First-principles data

Sc5PBi4 (Immm) | DFT-PBEsol | theoretical VBM–CBM gap 0.00 eV
LaYAgZn (P4mm), (110)-oriented surface, 10.2 Å thick layer | HISS+SOC | theoretical VBM–CBM gap 0.00 eV
Y6BiSe5 (C2/m) | DFT-HSE06 | theoretical VBM–CBM gap 0.00 eV
YRu2CP (Cmcm), (100)-oriented surface, 7.5 Å thick layer | HSE03 | theoretical VBM–CBM gap 0.00 eV
WTlO4 (Cmmm) | AM05 | theoretical VBM–CBM gap 0.00 eV
ZrAgAl, (100) slab, thickness ≈ 11 Å, Pd substituted for the outermost Ag | DFT-r2SCAN | theoretical VBM–CBM gap 0.00 eV
V5Pd (C2/m), (010)-oriented surface, 9.1 Å thick layer | DFT-HSE06 | theoretical VBM–CBM gap 0.00 eV
Hf3Nb3Sn2 (R-3) | DFT-PBEsol | theoretical VBM–CBM gap 0.00 eV
CuPSe (Pnma) | HISS | theoretical VBM–CBM gap 0.00 eV
KCuTe, (11-20) film, about 11 Å thick (on the ordered crystal's own axes), with Rb for the outermost K | DFT-r2SCAN | theoretical VBM–CBM gap 1.60 eV
ScVB4 (P6/mmm), (11-20)-oriented surface, 4.5 Å thick layer | DFT-HSE06 | theoretical VBM–CBM gap 0.00 eV
FeCuO3 (R-3), (0001) surface, 13.6 Å film | DFT-r2SCAN (remark: not the ground state) | theoretical VBM–CBM gap 0.00 eV
LuFe4Ge2, (100) slab, thickness ≈ 10 Å, Pb substituted for the outermost Ge | DFT-HSE06 | theoretical VBM–CBM gap 0.00 eV
rock-salt InAs (Fm-3m), (110) surface, 4.0 Å film | DFT-r2SCAN | theoretical VBM–CBM gap 0.00 eV [observed: bulk InAs (zincblende, F-43m): band gap = 0.35 eV (300 K)]
In4GaAs5 (I-4m2), (100)-oriented surface, 4.2 Å thick layer | DFT (LDA) | theoretical VBM–CBM gap 1.23 eV [observed: In0.8Ga0.2As (alloy, zinc blende, F-43m): band gap = 0.52 eV (film, 300 K, photoluminescence)]
SrAg2SbAs (P4/nmm), (100)-oriented surface, 6.9 Å thick layer | DFT-PBEsol | theoretical VBM–CBM gap 0.00 eV